Simulation summary

| compound | symmetry | case | experiment | method | result |
|---|---|---|---|---|---|
| orthorhombic Fe$_2$RbTe$_3$ | Cmcm, #63 | - | - | r2SCAN linear response | spin-wave bandwidth (linear response) 261 meV; paramagnetic Curie temperature θ$_p$ from linear-response theory -928 K; magnon velocity v$_m$ calculated by the linear-response method 76.7 km/s |
| rhombohedral VTiO$_3$ | R$\bar{3}$, #148 | - | - | r2SCAN linear response | spin-wave bandwidth (linear response) 200 meV; paramagnetic Curie temperature θ$_p$ from linear-response theory -933 K; magnon velocity v$_m$ calculated by the linear-response method 64.6 km/s; Néel temperature in the mean-field approximation (linear response) 926 K |
| tetragonal Mn$_2$Sr$_3$O$_7$ | I4/mmm, #139 | - | - | r2SCAN linear response | spin-wave bandwidth (linear response) 45 meV; paramagnetic Curie temperature θ$_p$ from linear-response theory -366 K; magnon velocity v$_m$ calculated by the linear-response method 16.6 km/s; Néel temperature in the mean-field approximation (linear response) 267 K |
| BiFeO3 | P4mm | - | BiFeO3 (R3c): highest magnon energy = 72.5 meV (at 5 K, by inelastic neutron scattering, on co-aligned single crystals) | r2SCAN linear response | spin-wave bandwidth (linear response) 74 meV; paramagnetic Curie temperature θ$_p$ from linear-response theory -780 K; magnon velocity v$_m$ calculated by the linear-response method 29.6 km/s |
| tetragonal PdNiRb$_2$F$_6$ | P4/mmm, #123 | - | - | r2SCAN linear response | spin-wave bandwidth (linear response) 266 meV; paramagnetic Curie temperature θ$_p$ from linear-response theory -669 K; magnon velocity v$_m$ calculated by the linear-response method 75.4 km/s |
| tetragonal TcSr$_2$O$_4$ | I4/mmm, #139 | - | - | r2SCAN linear response | spin-wave bandwidth (linear response) 216 meV; paramagnetic Curie temperature θ$_p$ from linear-response theory -995 K; magnon velocity v$_m$ calculated by the linear-response method 93.0 km/s |
| orthorhombic titanium(III) oxychloride | Pmmn, #59 | - | - | r2SCAN linear response | spin-wave bandwidth (linear response) 106 meV; paramagnetic Curie temperature θ$_p$ from linear-response theory -143 K; magnon velocity v$_m$ calculated by the linear-response method 49.2 km/s; Néel temperature in the mean-field approximation (linear response) 176 K |
| T-lanthanum cuprate | I4/mmm, #139 | - | - | r2SCAN linear response | spin-wave bandwidth (linear response) 531 meV; paramagnetic Curie temperature θ$_p$ from linear-response theory -223 K; magnon velocity v$_m$ calculated by the linear-response method 173.5 km/s; Néel temperature in the mean-field approximation (linear response) 479 K |
| tetragonal FeSr$_3$SbO$_7$ | I4mm, #107 | - | - | r2SCAN linear response | spin-wave bandwidth (linear response) 86 meV; paramagnetic Curie temperature θ$_p$ from linear-response theory -705 K; magnon velocity v$_m$ calculated by the linear-response method 36.8 km/s |
| tetragonal CrBaS$_2$ | P4/nmm, #129 | - | - | r2SCAN linear response | spin-wave bandwidth (linear response) 162 meV; paramagnetic Curie temperature θ$_p$ from linear-response theory 611 K; magnon velocity v$_m$ calculated by the linear-response method 4.7 km/s |
| rhombohedral Mo$_2$W$_3$Cl$_{15}$ | R$\bar{3}$, #148 | - | - | r2SCAN linear response | spin-wave bandwidth (linear response) 121 meV; paramagnetic Curie temperature θ$_p$ from linear-response theory -486 K; magnon velocity v$_m$ calculated by the linear-response method 31.5 km/s |
| monoclinic CrAu$_2$F$_7$ | C2/m, #12 | - | - | r2SCAN linear response | spin-wave bandwidth (linear response) 557 meV |
| rhombohedral AuFeF$_6$ | R$\bar{3}$, #148 | - | - | r2SCAN linear response | spin-wave bandwidth (linear response) 283 meV; paramagnetic Curie temperature θ$_p$ from linear-response theory -403 K; spin wave stiffness coefficient calculated by the linear-response method 831 meV Å²; T$_C$^MFA (linear response) 798 K |
| K5Co2Fe3O10 | I-42d | - | - | r2SCAN linear response | spin-wave bandwidth (linear response) 193 meV; paramagnetic Curie temperature θ$_p$ from linear-response theory -1234 K; magnon velocity v$_m$ calculated by the linear-response method 50.5 km/s |
| cubic Cr$_4$NiCuS$_8$ | F$\bar{4}$3m, #216 | - | - | r2SCAN linear response | spin-wave bandwidth (linear response) 247 meV; paramagnetic Curie temperature θ$_p$ from linear-response theory -98 K; T$_C$^MFA (linear response) 593 K |
| K3Co2F7 | I4/mmm | - | - | r2SCAN linear response | spin-wave bandwidth (linear response) 42 meV; paramagnetic Curie temperature θ$_p$ from linear-response theory -234 K; magnon velocity v$_m$ calculated by the linear-response method 16.8 km/s |
| orthorhombic VZnBrCl$_3$ | Pmc2$_1$, #26 | - | - | r2SCAN linear response | spin-wave bandwidth (linear response) 107 meV; paramagnetic Curie temperature θ$_p$ from linear-response theory -403 K; magnon velocity v$_m$ calculated by the linear-response method 41.2 km/s |
| orthorhombic CoVAs | Pnma, #62 | - | - | r2SCAN linear response | spin-wave bandwidth (linear response) 298 meV; paramagnetic Curie temperature θ$_p$ from linear-response theory -630 K; magnon velocity v$_m$ calculated by the linear-response method 68.3 km/s |
| orthorhombic V$_2$Sr$_3$H$_2$O$_5$ | Immm, #71 | - | - | r2SCAN linear response | spin-wave bandwidth (linear response) 169 meV |
| tetragonal FeCsTe$_2$ | I$\bar{4}$m2, #119 | - | - | r2SCAN linear response | spin-wave bandwidth (linear response) 132 meV; paramagnetic Curie temperature θ$_p$ from linear-response theory -1047 K; magnon velocity v$_m$ calculated by the linear-response method 59.9 km/s; Néel temperature in the mean-field approximation (linear response) 1041 K |
| zircon-type praseodymium chromate(V) | - | - | - | r2SCAN linear response | spin-wave bandwidth (linear response) 22 meV; paramagnetic Curie temperature θ$_p$ from linear-response theory -47 K; magnon velocity v$_m$ calculated by the linear-response method 9.7 km/s |
| tetragonal NiSr$_2$H$_2$O$_2$ | I4/mmm, #139 | - | - | r2SCAN linear response | spin-wave bandwidth (linear response) 552 meV; paramagnetic Curie temperature θ$_p$ from linear-response theory -1032 K; magnon velocity v$_m$ calculated by the linear-response method 209.6 km/s |
| tetragonal Mn$_3$Mg$_2$Li$_2$As$_4$ | I$\bar{4}$2m, #121 | transition: Néel | - | r2SCAN linear response | spin-wave bandwidth (linear response) 164 meV |
| tetragonal CoKO$_2$ | I$\bar{4}$2d, #122 | - | - | r2SCAN linear response | spin-wave bandwidth (linear response) 138 meV; paramagnetic Curie temperature θ$_p$ from linear-response theory -850 K; magnon velocity v$_m$ calculated by the linear-response method 40.3 km/s |
| hexagonal Eu$_2$NBr | P6$_3$/mmc, #194 | transition: Curie | - | the spins' linear response (PBE+U, then linear spin waves) | spin-wave bandwidth (linear response) 13 meV; spin wave stiffness coefficient calculated by the linear-response method 18 meV Å² |
| BaCrO3 | I4/mcm | - | - | r2SCAN linear response | spin-wave bandwidth (linear response) 82 meV; paramagnetic Curie temperature θ$_p$ from linear-response theory -152 K; magnon velocity v$_m$ calculated by the linear-response method 32.4 km/s |
| SrSmFeO4 | I4mm | - | - | r2SCAN linear response | spin-wave bandwidth (linear response) 104 meV; paramagnetic Curie temperature θ$_p$ from linear-response theory -818 K; magnon velocity v$_m$ calculated by the linear-response method 43.0 km/s |
| rhombohedral vanadium phosphorus trisulfide | R$\bar{3}$, #148 | - | - | r2SCAN linear response | spin-wave bandwidth (linear response) 177 meV; paramagnetic Curie temperature θ$_p$ from linear-response theory -855 K; magnon velocity v$_m$ calculated by the linear-response method 65.6 km/s |
| Sr3Fe2O5 | Immm | - | - | r2SCAN linear response | spin-wave bandwidth (linear response) 71 meV; paramagnetic Curie temperature θ$_p$ from linear-response theory -426 K; magnon velocity v$_m$ calculated by the linear-response method 31.9 km/s |
| orthorhombic Fe$_2$MnTl$_2$S$_5$ | Imm2, #44 | - | - | r2SCAN linear response | spin-wave bandwidth (linear response) 177 meV; paramagnetic Curie temperature θ$_p$ from linear-response theory -1337 K |
| orthorhombic MnSmCsSe$_3$ | Cmcm, #63 | - | - | r2SCAN linear response | spin-wave bandwidth (linear response) 24 meV; paramagnetic Curie temperature θ$_p$ from linear-response theory -252 K; magnon velocity v$_m$ calculated by the linear-response method 15.3 km/s |
| monoclinic Fe$_2$CuLiO$_4$ | Pm, #6 | - | - | r2SCAN linear response | spin-wave bandwidth (linear response) 140 meV; paramagnetic Curie temperature θ$_p$ from linear-response theory -1132 K; magnon velocity v$_m$ calculated by the linear-response method 45.4 km/s |